Simulation summary

Calculations on rock-salt AgF [Fm-3m] with PBE (remark: without LO-TO splitting) yield a highest Γ-point phonon frequency of 164 cm⁻¹. Experimentally, AgF (Fm-3m) has a zone-centre TO phonon of 5.1 THz (NaCl structure). Calculations on cubic HfO₂ with PET-OMat-S (machine-learned potential) (remark: without LO-TO splitting) yield a highest Γ-point phonon frequency of 569 cm⁻¹. As measured, HfO2 (P21/c) has a highest zone-centre phonon of 773 cm⁻¹ (Raman scattering). Calculations on ordered SnS₀.₅Se₀.₅ [R3̄m] with PBE (remark: without LO-TO splitting) yield a highest Γ-point phonon frequency of 175 cm⁻¹. Calculations on a 2D sheet of NiO (biaxial strain ε∥ = +1%) with PET-OMat-S (machine-learned potential) (remark: without LO-TO splitting) yield a highest Γ-point phonon frequency of 488 cm⁻¹. With rev-vdW-DF2, we obtain for B11 ZrAg (remark: without LO-TO splitting) a highest Γ-point phonon frequency of 207 cm⁻¹. With LDA, we obtain for Sc₂InN₃ [I4/mmm] (remark: without LO-TO splitting) a highest Γ-point phonon frequency of 589 cm⁻¹. With PBE, we obtain for GeSb₇ [R3m] (remark: without LO-TO splitting) a highest Γ-point phonon frequency of 159 cm⁻¹. Calculations on CaScBiTe₂Se₂ [P2/m] with PBEsol (remark: without LO-TO splitting) yield a highest Γ-point phonon frequency of 226 cm⁻¹. With PBEsol, we obtain for WC-type MoN [P-6m2] (remark: without LO-TO splitting) a highest Γ-point phonon frequency of 508 cm⁻¹. Calculations on TaSi [P63/mmc] (at 3 GPa) with LDA (remark: without LO-TO splitting) yield a highest Γ-point phonon frequency of 482 cm⁻¹. With GFN1-xTB (tight binding), we obtain for In₆GaAlN₈ [P3m1] (remark: without LO-TO splitting) a highest Γ-point phonon frequency of 490 cm⁻¹. With PET-OMAD-S (machine-learned potential), we obtain for HfV₂TaN₄ [P3m1] (remark: without LO-TO splitting) a highest Γ-point phonon frequency of 693 cm⁻¹. Calculations on B₆NSb₅ [P3m1] with LDA (remark: without LO-TO splitting) yield a highest Γ-point phonon frequency of 971 cm⁻¹. With PET-OMat-S (machine-learned potential), we obtain for PdPt₂Te₃ [Cmc2₁] (remark: without LO-TO splitting) a highest Γ-point phonon frequency of 165 cm⁻¹. With PBE+SOC, we obtain for cubic RbPbI₃ (remark: without LO-TO splitting) a highest Γ-point phonon frequency of 46 cm⁻¹. Calculations on CdZn₂O₃ [P6₃mc] (+2.4% uniaxial deformation along [0001], cell otherwise fixed) with PET-OMAD-S (machine-learned potential) (remark: without LO-TO splitting) yield a highest Γ-point phonon frequency of 548 cm⁻¹.